Computed values

| Formula | Space group | System | Method | Remark | Result | measured |
|---|---|---|---|---|---|---|
| Cl$_6$HgPt | C2/m | +1.5% axial strain in the [001] direction | r2SCAN+D3(BJ) | - | atomic volume 24.7 Å3/atom | - |
| Ac$_4$Br$_4$SSe$_3$ | I-42m | - | r²SCAN | - | average electronic part of the relative permittivity 4.640; polarization-averaged long-wavelength refractive index 2.154; optical birefringence (extraordinary minus ordinary) -0.113 | - |
| SrCa2As2 | P-3m1 | +2.4% biaxial strain in the (0001) plane | r2SCAN+D3(BJ)-ATM | - | softest optical mode frequency at q = 0 (negative if unstable) 100.7 cm-1; average electronic part of the relative permittivity 6.584; polarization-averaged long-wavelength refractive index 2.566; optical birefringence (extraordinary minus ordinary) 0.093 | - |
| CsCl-type InRh | - | - | PBEsol+DMFT | - | largest persistent d-electron local moment in the paramagnet 0.088 μ_B; largest unscreened (instantaneous) d-shell local moment 1.142 μ_B; QP mass enhancement 1.139 | - |
| YInCO | R-3m | - | optB86b-vdW | - | atomic volume 15.7 Å3/atom | - |
| V2CAs2 | C2/m | - | HSE06+D3(BJ) | - | atomic volume 13.5 Å3/atom | - |
| AgSnZr | I4mm | in the unit cell of ZrAgAl | r²SCAN | - | computed band gap E$_g$ 0.00 eV | - |
| ZnS (zinc sulfide) | P3m1 | - | Stillinger-Weber (force field) | without LO-TO splitting | highest Γ-point phonon frequency 473 cm-1 | ZnS (F-43m): highest zone-centre phonon 277 cm⁻¹ (Raman scattering at room temperature) |
| ClCsF$_6$ | R-3 | - | DD-RSH-CAM+SOC | - | computed band gap E$_g$ 7.03 eV | - |
| CdHgZn2Se4 | P-42m | - | HSE | - | computed band gap E$_g$ 1.30 eV | - |
| TiMoN2 | Pmmn | - | PET-OMat-S (machine-learned potential) | without LO-TO splitting | highest Γ-point phonon frequency 651 cm-1 | - |
| Rh (rhodium) | R-3m | - | HSE12 | - | D(E) averaged from about 0.2 eV below to about 0.2 eV above E$_F$ 0.739 states/eV per atom; mean Fermi velocity ⟨v$_F$⟩ 6.989 10⁵ m/s | - |